Q: What does r2SCAN give for Rh$_2$NiCoLa$_8$ (Cmmm, No. 65)?
A: The unscreened Drude plasma frequency ħω_p is 2.66 eV, the minimum unscreened ħω_p over polarizations is 2.36 eV, the ħω of the lowest plasmon is 9.83 eV, the LSPR quality factor −ε′/ε″ (λ = 633 nm) is 0.35, the fraction of incident sunlight absorbed by an opaque specimen is 44 % and the visible light transmission (VLT) through a 10 nm film is 33 %.

Q: What does r2SCAN give for Rh$_2$Ca$_3$Sb$_3$ (Cmcm, No. 63)?
A: The unscreened Drude plasma frequency ħω_p is 3.03 eV, the minimum unscreened ħω_p over polarizations is 2.33 eV, the ħω of the lowest plasmon is 14.27 eV, the fraction of incident sunlight absorbed by an opaque specimen is 54 %, the visible light transmission (VLT) through a 10 nm film is 37 % and the hyperbolic spectral bandwidth Δ(ħω) is 0.00 eV.

Q: What does r2SCAN give for Zn$_2$Y (Fd-3m, No. 227)?
A: The unscreened Drude plasma frequency ħω_p is 4.19 eV, the ħω of the lowest plasmon is 13.46 eV, the LSPR quality factor −ε′/ε″ (λ = 633 nm) is 0.80, the fraction of incident sunlight absorbed by an opaque specimen is 35 %, the visible light transmission (VLT) through a 10 nm film is 35 % and the average interband contribution to Im(ε) in the 800–2500 nm range is 53.

Task: estimate the r2SCAN result for Ga$_4$Au$_2$Pd (C2/m, No. 12).
Answer: unscreened Drude plasma frequency ħω_p 5.85 eV, minimum unscreened ħω_p over polarizations 4.88 eV, ħω of the lowest plasmon 12.41 eV, LSPR quality factor −ε′/ε″ (λ = 633 nm) 0.46, fraction of incident sunlight absorbed by an opaque specimen 31 % and visible light transmission (VLT) through a 10 nm film 20 %

Task: estimate the r2SCAN result for FeV$_3$Zr$_2$ (R-3m, No. 166).
Answer: unscreened Drude plasma frequency ħω_p 3.51 eV, minimum unscreened ħω_p over polarizations 3.41 eV, ħω of the lowest plasmon 9.55 eV, LSPR quality factor −ε′/ε″ (λ = 633 nm) 0.18, fraction of incident sunlight absorbed by an opaque specimen 37 % and visible light transmission (VLT) through a 10 nm film 16 %

Q: What does r2SCAN give for GaZr5S8 (C2/m)?
A: The unscreened Drude plasma frequency ħω_p is 1.84 eV, the minimum unscreened ħω_p over polarizations is 1.15 eV, the ħω of the lowest plasmon is 19.49 eV, the fraction of incident sunlight absorbed by an opaque specimen is 61 %, the visible light transmission (VLT) through a 10 nm film is 65 % and the hyperbolic spectral bandwidth Δ(ħω) is 0.00 eV.

Task: estimate the r2SCAN result for InAu$_6$Sc$_2$ (C2/m, No. 12).
Answer: unscreened Drude plasma frequency ħω_p 4.09 eV, minimum unscreened ħω_p over polarizations 3.17 eV, ħω of the lowest plasmon 11.03 eV, LSPR quality factor −ε′/ε″ (λ = 633 nm) 0.02, fraction of incident sunlight absorbed by an opaque specimen 42 % and visible light transmission (VLT) through a 10 nm film 24 %

Task: estimate the r2SCAN result for Zn$_3$Pt$_2$Sr$_2$ (C2/m, No. 12).
Answer: unscreened Drude plasma frequency ħω_p 4.17 eV, minimum unscreened ħω_p over polarizations 3.19 eV, ħω of the lowest plasmon 11.08 eV, LSPR quality factor −ε′/ε″ (λ = 633 nm) 0.81, fraction of incident sunlight absorbed by an opaque specimen 38 % and visible light transmission (VLT) through a 10 nm film 43 %

Q: What does r2SCAN give for CuTa$_3$ (Cmmm, No. 65)?
A: The unscreened Drude plasma frequency ħω_p is 5.85 eV, the minimum unscreened ħω_p over polarizations is 4.86 eV, the ħω of the lowest plasmon is 20.92 eV, the LSPR quality factor −ε′/ε″ (λ = 633 nm) is 0.70, the fraction of incident sunlight absorbed by an opaque specimen is 33 % and the visible light transmission (VLT) through a 10 nm film is 30 %.

Task: estimate the r2SCAN result for IrPtGe2 (P21/m).
Answer: unscreened Drude plasma frequency ħω_p 3.93 eV, minimum unscreened ħω_p over polarizations 2.77 eV, ħω of the lowest plasmon 20.42 eV, fraction of incident sunlight absorbed by an opaque specimen 52 %, visible light transmission (VLT) through a 10 nm film 26 % and hyperbolic spectral bandwidth Δ(ħω) 0.03 eV

Task: estimate the r2SCAN result for Ag$_3$MgSr$_2$As$_4$ (P-4m2, No. 115).
Answer: unscreened Drude plasma frequency ħω_p 4.12 eV, minimum unscreened ħω_p over polarizations 0.37 eV, ħω of the lowest plasmon 12.80 eV, fraction of incident sunlight absorbed by an opaque specimen 55 %, visible light transmission (VLT) through a 10 nm film 41 % and hyperbolic spectral bandwidth Δ(ħω) 1.12 eV

Q: What does r2SCAN give for CmSiO$_4$ (I4$_1$/amd, No. 141)?
A: The unscreened Drude plasma frequency ħω_p is 0.94 eV, the fraction of incident sunlight absorbed by an opaque specimen is 76 %, the visible light transmission (VLT) through a 10 nm film is 84 %, the hyperbolic spectral bandwidth Δ(ħω) is 0.00 eV and the average interband contribution to Im(ε) in the 800–2500 nm range is 6.9.

Task: estimate the r2SCAN result for ordered Ba$_{0.25}$Sr$_{0.75}$Al$_2$ (R3m, No. 160).
Answer: unscreened Drude plasma frequency ħω_p 4.80 eV, minimum unscreened ħω_p over polarizations 4.67 eV, ħω of the lowest plasmon 12.04 eV, LSPR quality factor −ε′/ε″ (λ = 633 nm) 0.51, fraction of incident sunlight absorbed by an opaque specimen 35 % and visible light transmission (VLT) through a 10 nm film 27 %

Task: estimate the r2SCAN result for Co$_3$Mg$_3$Si$_8$ (F-43m, No. 216).
Answer: unscreened Drude plasma frequency ħω_p 2.14 eV, ħω of the lowest plasmon 18.80 eV, fraction of incident sunlight absorbed by an opaque specimen 48 %, visible light transmission (VLT) through a 10 nm film 21 % and average interband contribution to Im(ε) in the 800–2500 nm range 22

Q: What does r2SCAN give for Al$_2$Pt$_3$NiY$_2$ (P3m1, No. 156)?
A: The unscreened Drude plasma frequency ħω_p is 4.60 eV, the minimum unscreened ħω_p over polarizations is 3.72 eV, the ħω of the lowest plasmon is 13.69 eV, the LSPR quality factor −ε′/ε″ (λ = 633 nm) is 0.41, the fraction of incident sunlight absorbed by an opaque specimen is 38 % and the visible light transmission (VLT) through a 10 nm film is 36 %.

Q: What does r2SCAN give for TiNbVZn (P4mm)?
A: The unscreened Drude plasma frequency ħω_p is 3.12 eV, the minimum unscreened ħω_p over polarizations is 2.70 eV, the ħω of the lowest plasmon is 17.59 eV, the fraction of incident sunlight absorbed by an opaque specimen is 41 %, the visible light transmission (VLT) through a 10 nm film is 21 % and the hyperbolic spectral bandwidth Δ(ħω) is 0.00 eV.

Task: estimate the r2SCAN result for PdNi$_4$Ta (F-43m, No. 216).
Answer: unscreened Drude plasma frequency ħω_p 3.33 eV, ħω of the lowest plasmon 9.47 eV, LSPR quality factor −ε′/ε″ (λ = 633 nm) 0.30, fraction of incident sunlight absorbed by an opaque specimen 35 %, visible light transmission (VLT) through a 10 nm film 20 % and average interband contribution to Im(ε) in the 800–2500 nm range 67

Task: estimate the r2SCAN result for Tl$_5$Ho$_3$ (Cmcm, No. 63).
Answer: unscreened Drude plasma frequency ħω_p 3.39 eV, minimum unscreened ħω_p over polarizations 3.24 eV, ħω of the lowest plasmon 11.30 eV, LSPR quality factor −ε′/ε″ (λ = 633 nm) 0.31, fraction of incident sunlight absorbed by an opaque specimen 36 % and visible light transmission (VLT) through a 10 nm film 21 %

Q: What does r2SCAN give for pyrite-type iridium ditelluride?
A: The unscreened Drude plasma frequency ħω_p is 3.72 eV, the ħω of the lowest plasmon is 19.67 eV, the fraction of incident sunlight absorbed by an opaque specimen is 53 %, the visible light transmission (VLT) through a 10 nm film is 30 % and the average interband contribution to Im(ε) in the 800–2500 nm range is 19.
As measured, IrTe2 (P-3m1) has a plasma energy of 4.84 eV (roughly, in the basal plane, at 300 K, by optical reflectance, on a single crystal).

Task: estimate the r2SCAN result for Nb$_3$MgS$_6$ (P6$_3$22, No. 182).
Answer: unscreened Drude plasma frequency ħω_p 2.41 eV, minimum unscreened ħω_p over polarizations 1.49 eV, ħω of the lowest plasmon 0.82 eV, width of the transparent window on the high-energy side of the plasmon 1.04 eV, fraction of incident sunlight absorbed by an opaque specimen 69 % and visible light transmission (VLT) through a 10 nm film 43 %

Task: estimate the r2SCAN result for IrNi$_3$Mg$_2$Si$_4$ (P-4m2, No. 115).
Answer: unscreened Drude plasma frequency ħω_p 4.77 eV, minimum unscreened ħω_p over polarizations 3.30 eV, ħω of the lowest plasmon 19.05 eV, LSPR quality factor −ε′/ε″ (λ = 633 nm) 0.19, fraction of incident sunlight absorbed by an opaque specimen 38 % and visible light transmission (VLT) through a 10 nm film 21 %

Task: estimate the r2SCAN result for RhPt$_2$Sb (P4/mmm, No. 123).
Answer: unscreened Drude plasma frequency ħω_p 2.84 eV, ħω of the lowest plasmon 22.51 eV, fraction of incident sunlight absorbed by an opaque specimen 43 %, visible light transmission (VLT) through a 10 nm film 11 %, hyperbolic spectral bandwidth Δ(ħω) 0.00 eV and average interband contribution to Im(ε) in the 800–2500 nm range 21

Q: What does r2SCAN give for In$_3$AgCa (I4mm, No. 107)?
A: The unscreened Drude plasma frequency ħω_p is 5.42 eV, the minimum unscreened ħω_p over polarizations is 3.25 eV, the ħω of the lowest plasmon is 10.99 eV, the LSPR quality factor −ε′/ε″ (λ = 633 nm) is 0.19, the fraction of incident sunlight absorbed by an opaque specimen is 36 % and the visible light transmission (VLT) through a 10 nm film is 17 %.

Task: estimate the r2SCAN result for Ga$_4$Cu$_5$ (P-1, No. 2).
Answer: unscreened Drude plasma frequency ħω_p 7.85 eV, minimum unscreened ħω_p over polarizations 6.59 eV, ħω of the lowest plasmon 15.40 eV, LSPR quality factor −ε′/ε″ (λ = 633 nm) 1.2, fraction of incident sunlight absorbed by an opaque specimen 21 % and visible light transmission (VLT) through a 10 nm film 23 %

Q: What does r2SCAN give for CaPdAg (Imma)?
A: The unscreened Drude plasma frequency ħω_p is 4.76 eV, the minimum unscreened ħω_p over polarizations is 4.49 eV, the ħω of the lowest plasmon is 8.80 eV, the LSPR quality factor −ε′/ε″ (λ = 633 nm) is 0.64, the fraction of incident sunlight absorbed by an opaque specimen is 35 % and the visible light transmission (VLT) through a 10 nm film is 37 %.

Q: What does r2SCAN give for Y2PtS (R-3m)?
A: The unscreened Drude plasma frequency ħω_p is 3.84 eV, the minimum unscreened ħω_p over polarizations is 3.70 eV, the ħω of the lowest plasmon is 12.54 eV, the LSPR quality factor −ε′/ε″ (λ = 633 nm) is 0.03, the fraction of incident sunlight absorbed by an opaque specimen is 55 % and the visible light transmission (VLT) through a 10 nm film is 58 %.

Task: estimate the r2SCAN result for Pt2ZnAl (P4/mmm).
Answer: unscreened Drude plasma frequency ħω_p 7.47 eV, minimum unscreened ħω_p over polarizations 6.18 eV, ħω of the lowest plasmon 18.15 eV, LSPR quality factor −ε′/ε″ (λ = 633 nm) 0.45, fraction of incident sunlight absorbed by an opaque specimen 37 % and visible light transmission (VLT) through a 10 nm film 43 %

Task: estimate the r2SCAN result for Pd5Ga2Ge (Pbam).
Answer: unscreened Drude plasma frequency ħω_p 4.37 eV, minimum unscreened ħω_p over polarizations 3.77 eV, ħω of the lowest plasmon 17.52 eV, LSPR quality factor −ε′/ε″ (λ = 633 nm) 0.20, fraction of incident sunlight absorbed by an opaque specimen 38 % and visible light transmission (VLT) through a 10 nm film 30 %

Q: What does r2SCAN give for Ga$_3$La$_2$Si$_2$ (C2/m, No. 12)?
A: The unscreened Drude plasma frequency ħω_p is 3.94 eV, the minimum unscreened ħω_p over polarizations is 3.79 eV, the ħω of the lowest plasmon is 13.84 eV, the LSPR quality factor −ε′/ε″ (λ = 633 nm) is 0.11, the fraction of incident sunlight absorbed by an opaque specimen is 37 % and the visible light transmission (VLT) through a 10 nm film is 18 %.

Q: What does r2SCAN give for AgPdTe (P4/nmm)?
A: The unscreened Drude plasma frequency ħω_p is 4.50 eV, the minimum unscreened ħω_p over polarizations is 4.34 eV, the ħω of the lowest plasmon is 1.71 eV, the width of the transparent window on the high-energy side of the plasmon is 0.00 eV, the fraction of incident sunlight absorbed by an opaque specimen is 51 % and the visible light transmission (VLT) through a 10 nm film is 56 %.

Q: What does r2SCAN give for ZnRh$_4$Nb$_5$ (P4/mmm, No. 123)?
A: The unscreened Drude plasma frequency ħω_p is 5.88 eV, the minimum unscreened ħω_p over polarizations is 4.34 eV, the ħω of the lowest plasmon is 12.67 eV, the fraction of incident sunlight absorbed by an opaque specimen is 35 %, the visible light transmission (VLT) through a 10 nm film is 14 % and the hyperbolic spectral bandwidth Δ(ħω) is 0.00 eV.

Q: What does r2SCAN give for InCu$_4$Sr$_2$Ge$_3$ (P-4m2, No. 115)?
A: The unscreened Drude plasma frequency ħω_p is 5.29 eV, the minimum unscreened ħω_p over polarizations is 4.67 eV, the ħω of the lowest plasmon is 13.21 eV, the LSPR quality factor −ε′/ε″ (λ = 633 nm) is 0.63, the fraction of incident sunlight absorbed by an opaque specimen is 37 % and the visible light transmission (VLT) through a 10 nm film is 43 %.